Cd1 O6 V2(0 1 0) (C2/m, no. 12), t_film = 5.4 Å | r2SCAN meta-GGA | average nearest-neighbor distance 1.744 angstrom | extent of the slab's atomic coordinates along the surface normal 5.285 angstrom | minimum nearest-neighbour distance 1.634 angstrom
V (Im3̄m, no. 229) | r2SCAN meta-GGA | electronic density of states near the Fermi level (within about 0.4 eV) 1.557 states/eV per atom | polarization-averaged intraband plasma energy 8.179 eV | orientationally averaged ρλ figure of merit 3.547 10⁻¹⁶ Ω m² [measured: plasma energy 4.9 eV (295 K, Drude fit)]
Ge1 Hf1 Mg2 O6 (R3, no. 146), neutral missing Ge atom, vs. pure elements, 40 atoms/cell | DFT-LDA (remark: doubtful: it includes the strain energy of another functional's geometry) | energy of formation 11.6 eV
Bi2 Fe1 La1 O6 (R3, no. 146) | WC | magnetization M 0.5 μ_B/atom
Hf1 Nb1 O4(0 0 1) (P2₁/c, no. 14), t_film = 8.0 Å | MACE-MPA-0 (machine-learned potential) | surface energy 1.0 J m⁻²
Al10 Mo1 W1 (P312, no. 149), substitutional In impurity at the Al site (site 3 of 5), 1 of 30 replaced | DFT (PBE) | electronic density of states near the Fermi level (within about 0.4 eV) 0.195 states/eV per atom
Bi1 Sb5 Te9 (Cm, no. 8) | PBEsol+D3(BJ) | calculated band gap 0.0 eV
Al1 In1 N2(112̄0) (R3m, no. 160), t_film = 9.9 Å | DFT-LDA | electron affinity 4.6 eV
Na(0 0 1) (Pm3̄n, no. 223), t_film = 4.1 Å | PW91 | electronic density of states near the Fermi level (within about 0.2 eV) 0.983 states/eV per atom
Ag6 Li1 Na1 (C2/m, no. 12), neutral Ag-on-Na antisite defect, vs. pure elements, 32 atoms/cell | PET-OMAD-S (machine-learned potential) | energy of formation -0.2 eV
S3 Se3 Sn2 Ta1 (Cm, no. 8), freestanding sheet, 2L | PBE+D3(BJ) | cleavage energy 0.4 J m⁻²
Ge1 Si4 Sn3 (R3m, no. 160), substitutional Al impurity at the Si site (site 3 of 4), 6.25% Al-doped | DFT-LDA | electronic density of states near the Fermi level (within about 0.4 eV) 0.107 states/eV per atom
Co1 Cu1 Si2(1 0 0) (Pmn2₁, no. 31), t_film = 10.2 Å | PET-OMat-S (machine-learned potential) | surface energy 1.5 J m⁻²
Cu6GaSn (P-6m2), neutral Cu vacancy (site 2 of 2), 24-atom cell, from the pure elements | vdW-DF-cx (remark: doubtful: it includes the strain energy of another functional's geometry) | energy of formation 0.7 eV
Mo1 Pt2(0 0 1) (Immm, no. 71), t_film = 8.3 Å | r2SCAN+rVV10 | electronic density of states near the Fermi level (within about 0.2 eV) 0.843 states/eV per atom
FeCoSi4 (R-3m) | DFT (PBE) | calculated band gap 0.0 eV
C2 N4 Nb1 Ta4 V1 (P3m1, no. 156) | DFT (PBE) | electronic density of states near the Fermi level (within about 0.4 eV) 0.428 states/eV per atom
Mg2 O3 Zn1 (P3̄m1, no. 164), neutral missing Mg atom (site 1 of 2), supercell size: 48 atoms | DFT-LDA (remark: doubtful: the moment doesn't fit the electron count, so bands are partly filled on this k-mesh) | calculated largest energy gap near the Fermi level 2.822 eV | calculated ε(lowest unoccupied) − ε(highest occupied) 0.000 eV
CrTaO4 (Cmmm), (100) surface, 9.7 Å film | DFT (PBEsol) | surface energy 1.7 J m⁻²
Al4 Cu1 Ti1(1 0 0) (P4/nmm, no. 129), t_film = 6.1 Å | DFT-LDA | work function 4.5 eV
Hf5S2Se8 (P3m1) | PBEsol0 | calculated largest energy gap near the Fermi level 1.530 eV | calculated ε(lowest unoccupied) − ε(highest occupied) 1.530 eV [measured: HfS0.4Se1.6 (alloy, CdI2-type layered hexagonal, P-3m1): band gap 1.35 eV (300 K, optical absorption)]
Cd2SSe (P3m1), As substituting for Se, under -2.4% of biaxial strain in the (0001) plane, 11.1% As | r2SCAN0 (remark: doubtful) | calculated largest energy gap near the Fermi level 1.346 eV
Mo2 S3 Se1 (Pmn2₁, no. 31), freestanding sheet, 2L | DFT-LDA | calculated band gap 1.0 eV [measured: Mo2 S3 Se1 (alloy, P63/mmc): optical gap 1.79 eV (1 layer, photoluminescence)]
Bi1 S2 Tl1(112̄0) (R3̄m, no. 166), t_film = 6.1 Å | DFT (PBEsol) | average nearest-neighbor distance 2.827 angstrom | extent of the slab's atomic coordinates along the surface normal 4.087 angstrom | minimum nearest-neighbour distance 2.724 angstrom